| crystal | space group | method | volume [Å3/atom] | experiment |
|---|---|---|---|---|
| Ga2Al2BAs5 | R3m | r2SCAN+rVV10 | 21 | - |
| Mg4CuAg2 | R-3m | r2SCAN meta-GGA | 19 | - |
| Si | C2/m | DFT (PBEsol) | 21 | Si (Fd-3m): volume 20.02 Å³/atom (298 K, diffraction) |
| ordered Cd0.6Zn0.4S0.8Se0.2 | R3m | SG4 | 23 | - |